Calculated properties

Experimentally, Cs2MoO4 (Pnma) has a formation enthalpy of -1510 kJ/mol (298 K, thermochemical tables). At the r²SCAN+U level, orthorhombic Cs2MoO4 shows a formation enthalpy of -2.21 eV atom⁻¹.

At the r²SCAN+U level, Li3Ni2O5 (#5) shows a formation enthalpy of -1.54 eV atom⁻¹.